2H-AlN, +3.6% biaxial strain in (0001), no Poisson relaxation | PBE+D4 | ε(0): 9 [expt.: unstrained AlN (wurtzite, P63mc): static permittivity = 9.14 (quoted from earlier experiment)]
Ge₂Fe₂O₅ (P3̄m1) | MS2 | calculated E_gap: 0.0 eV
cubic Rb3Bi (Fm-3m) | r²SCAN | lattice constant a: 9.004 angstrom | mass density: 4.235 g/cm3 | mean NN distance: 3.899 angstrom [expt.: a = 8.98 Å (powder, X-ray diffraction), density = 4.27 g/cm³ (cubic, X-ray density)]
rutile HfO2 (P42/mnm), +0.8% biaxial strain in the (001) plane | HSE06@PBE | calculated direct band gap: 5.776 eV [expt.: unstrained HfO2 (phase not stated): smallest direct gap = 5.9 eV]
fluorite-type CoSi2 (Fm-3m) | GGA-PBE | near-Fermi-level density of states (DOS, window half-width ≈ 0.2 eV): 0.339 states/eV per atom | mean magnitude of the group velocity on the Fermi surface: 7.533 10⁵ m/s
ordered Cd₀.₅Zn₀.₅S₀.₅Se₀.₅ (P3m1) | GGA-PBEsol | E_f: -0.6 eV per atom
ordered NbW₀.₅Mo₀.₅Te₄ (Pmm2) | GGA-PBEsol (remark: doubtful: it includes the strain energy of another functional's geometry) | E_f: -0.2 eV per atom
WSSe (Cm), +0.8% (100) biaxial strain | DFT-LDA | direction-averaged hole mass mh (harmonic mean): 0.690 m0
L12 Pd₃Fe | r²SCAN | magnetic moment: 1.1 μ_B/atom [expt.: saturation moment per atom = 1.147 μB (experimental moment per unit cell)]
CdTiO₃ (Imma) | DFT-LDA (remark: doubtful) | conduction-band effective mass: 0.73 m0
YVCoAu (Amm2), 10 GPa | GGA-PBE | lattice constant a: 4.318 angstrom | b-axis lattice constant: 3.116 angstrom | c lattice constant: 10.30 angstrom | mass density: 9.483 g/cm3 | mean NN distance: 2.470 angstrom | shortest V–X distance (X in the first shell): 2.290 angstrom
LiH (Fm-3m), -2% biaxial strain in the (111) plane | GGA-PBEsol | lattice constant a: 3.923 angstrom | mass density: 0.875 g/cm3 | mean NN distance: 1.961 angstrom | shortest H–X distance (X in the first shell): 1.961 angstrom | d_max from H to its first coordination shell: 1.961 angstrom | (111) out-of-plane strain: 0.191 % [expt.: unstrained LiH (Fm-3m): density = 0.78 g/cm³ (288 to 293 K); unstrained LiH (cF8, Fm-3m): a = 4.09 Å]
Ga5AlN6 (P3m1), -1.2% biaxial strain in the (0001) plane | HSE06@PBE | calculated direct band gap: 3.542 eV
Hg2SSe (P-4m2) | Stillinger-Weber (force field) | C44: 25.78 GPa | polycrystalline Poisson's ratio ν (Hill average): 0.340 | vL (polycrystal): 3.311 km/s | transverse wave speed cT in a polycrystalline solid: 1.631 km/s | Debye temperature derived from elastic moduli: 182.6 K
TiWAl (P6̄m2) | GGA-PBE | Fermi-level density of states: 0.460 states/eV per atom | mean magnitude of the group velocity on the Fermi surface: 4.920 10⁵ m/s
willemite-II Si₃N₄, uniaxial strain ∥ [001]: -1% | GFN1-xTB (tight binding) | volume per atom: 10 Å³ per atom [expt.: unstrained Si3N4 (P63/m): volume = 10.39 Å³/atom (150 K, diffraction)]
In₂Al₄NSb₅ (P3m1) | GGA-PBEsol | E_f: 0.0 eV per atom
ordered W₀.₅Mo₀.₅S₂, 2D form | GFN1-xTB (tight binding) | lowest zone-center optical phonon frequency (negative if imaginary): 116.2 cm-1
ordered W₀.₅Mo₀.₅SSe, 2D form, +0.8% equibiaxial in-plane strain | GGA-PBE | EA: 4.0 eV
tetragonal perovskite PbTiO₃ | GGA-PBEsol (remark: doubtful) | ε(0): 78 [expt.: static permittivity = 200 (perovskite, approximate value)]
TiBr₃, 2D form, +0.75% equibiaxial in-plane strain | GGA-PBEsol | magnetic moment: 0.2 μ_B/atom
ordered Ba₀.₅Ca₀.₅FeO₃ (P4/mmm), (001)-layered antiferromagnetic order | GGA-PBEsol | magnetic moment: 0.0 μ_B/atom
Sr2BiNbO6 (Pmm2), on the lattice of Ba2BiNbO6 | GGA-PBE (remark: doubtful) | conduction-band effective mass: 2.07 m0
cubic perovskite YAlO₃ | r²SCAN | volume per atom: 10 Å³ per atom [expt.: YAlO3 (P63/mmc): volume = 12.34 Å³/atom (diffraction)]